First-principles data

BaTaRuAs2 [I-4m2, No. 119]
functional: PBEsol
lowest optical phonon at the zone centre (negative if imaginary): 59.48 cm⁻¹
resistivity from phonons at 300 K (in the basal plane): 64.53 μΩ cm
resistivity from phonons at 300 K (along c): 389.1 μΩ cm
electron-phonon coupling constant λ: 0.729
electrons' mean free path at 300 K: 2.589 nm

Ti2CoAl8 [P4/mmm, No. 123]
functional: EAM (force field)
lowest optical phonon at the zone centre (negative if imaginary): 70.68 cm⁻¹

ordered WS1.5Te0.5 [P3m1, No. 156]
functional: rVV10
lowest optical phonon at the zone centre (negative if imaginary): 23.13 cm⁻¹

MgHfAg4 [Cmmm, No. 65], at a pressure of 3 GPa
functional: PBEsol
lowest optical phonon at the zone centre (negative if imaginary): 25.24 cm⁻¹

YGaF6 [R-3, No. 148]
functional: PET-MAD-S 1.6 (machine-learned potential)
lowest optical phonon at the zone centre (negative if imaginary): 109.8 cm⁻¹

MoSi2-type Au2Al, +1% (110) biaxial strain
functional: PET-OMAD-S (machine-learned potential)
lowest optical phonon at the zone centre (negative if imaginary): 77.75 cm⁻¹

Pd2Ag2Al [I4/mmm, No. 139], applied [100]–[001] shear of +4.5%
functional: r2SCAN
lowest optical phonon at the zone centre (negative if imaginary): 75.69 cm⁻¹

RbAg3Te2 [P-3m1, No. 164]
functional: LDA
remark: doubtful: it relaxed to a cell whose proportions differ from the given one's by over 8%
lowest optical phonon at the zone centre (negative if imaginary): 40.33 cm⁻¹

Ta2W2Ti [I4mm, No. 107]
functional: PBEsol
lowest optical phonon at the zone centre (negative if imaginary): 74.23 cm⁻¹
resistivity from phonons at 300 K (in the basal plane): 20.49 μΩ cm
resistivity from phonons at 300 K (along c): 40.11 μΩ cm
electron-phonon coupling constant λ: 0.931
electrons' mean free path at 300 K: 2.978 nm

NbW2CN2 [Cm, No. 8]
functional: SevenNet-0 (machine-learned potential)
lowest optical phonon at the zone centre (negative if imaginary): 97.92 cm⁻¹

Ca2Pt5AuAl4 [Cmmm, No. 65]
functional: PBEsol
lowest optical phonon at the zone centre (negative if imaginary): 23.01 cm⁻¹

CuCdInS3 [Cm, No. 8]
functional: r2SCAN
lowest optical phonon at the zone centre (negative if imaginary): 54.69 cm⁻¹

Sc3Cu2Zn [P4/mmm, No. 123], [110] axis strained uniaxially by +1%
functional: LDA
lowest optical phonon at the zone centre (negative if imaginary): 100.3 cm⁻¹

1T-HfTe2 [P-3m1, No. 164], at a pressure of 1 GPa
functional: rVV10
lowest optical phonon at the zone centre (negative if imaginary): 89.04 cm⁻¹

TlMgBiBr6 [P312, No. 149]
functional: PBEsol
lowest optical phonon at the zone centre (negative if imaginary): 20.27 cm⁻¹
mean electronic relative permittivity: 4.354
long-wavelength refractive index (mean over directions): 2.087

L12 CrNi3 [Pm-3m]
functional: SevenNet-l3i5 (machine-learned potential)
lowest optical phonon at the zone centre (negative if imaginary): 167.3 cm⁻¹

Ge2Sn2S3Se [R3m], +2.25% shear strain between [1-100] and [0001]
functional: PBEsol
lowest optical phonon at the zone centre (negative if imaginary): 29.13 cm⁻¹

CuAlSTe [Cc, No. 9], +1% (001) biaxial strain
functional: PBEsol
lowest optical phonon at the zone centre (negative if imaginary): 68.68 cm⁻¹

beta-SrCN2 [R-3m]
functional: PBEsol
lowest optical phonon at the zone centre (negative if imaginary): 202.9 cm⁻¹

Li2Lu2STe3 [C2]
functional: r2SCAN
lowest optical phonon at the zone centre (negative if imaginary): 46.79 cm⁻¹
mean electronic relative permittivity: 4.713
long-wavelength refractive index (mean over directions): 2.171

Zn3CdO2S2 [C2, No. 5], +3% (001) biaxial strain
functional: PBEsol
lowest optical phonon at the zone centre (negative if imaginary): 77.72 cm⁻¹

ordered Mg0.5Zn0.5O [P-4m2, No. 115], at a pressure of 3 GPa
functional: PBEsol
lowest optical phonon at the zone centre (negative if imaginary): 179.4 cm⁻¹
mean lattice thermal conductivity at 300 K: 42.30 W/(m K)
lattice thermal conductivity across the c axis at 300 K: 46.31 W/(m K)
lattice thermal conductivity along the c axis at 300 K: 34.27 W/(m K)
mean lattice thermal conductivity at 300 K with a single isotope of each element: 46.38 W/(m K)

wurtzite AlAs [P6_3mc, No. 186], at a pressure of 2 GPa
functional: r2SCAN
lowest optical phonon at the zone centre (negative if imaginary): 74.02 cm⁻¹
mean lattice thermal conductivity at 300 K: 90.49 W/(m K)
lattice thermal conductivity across the c axis at 300 K: 91.08 W/(m K)
lattice thermal conductivity along the c axis at 300 K: 89.31 W/(m K)
mean lattice thermal conductivity at 300 K with a single isotope of each element: 90.49 W/(m K)
experiment: AlAs (F-43m) at ambient pressure: thermal conductivity 84 W/(m K) (bulk, approximate value); AlAs (sphalerite, F-43m) at ambient pressure: thermal conductivity 84 W/(m K) (300 K); AlAs (zincblende, F-43m) at ambient pressure: thermal conductivity 0.91 W/(cm K) (300 K)

rhombohedral InSe, at a pressure of 6 GPa
functional: r2SCAN+D3(BJ)
lowest optical phonon at the zone centre (negative if imaginary): 44.32 cm⁻¹
mean lattice thermal conductivity at 300 K: 7.842 W/(m K)
lattice thermal conductivity across the c axis at 300 K: 8.725 W/(m K)
lattice thermal conductivity along the c axis at 300 K: 6.075 W/(m K)
mean lattice thermal conductivity at 300 K with a single isotope of each element: 7.979 W/(m K)
experiment: InSe (R3m) at ambient pressure: thermal conductivity 8.5 W/(m K) (in the basal plane, 295 K, beam-offset time-domain thermoreflectance); InSe (γ, R3m) at ambient pressure: thermal conductivity 10.42 W/(m K) (in the basal plane), thermal conductivity 0.76 W/(m K) (along c)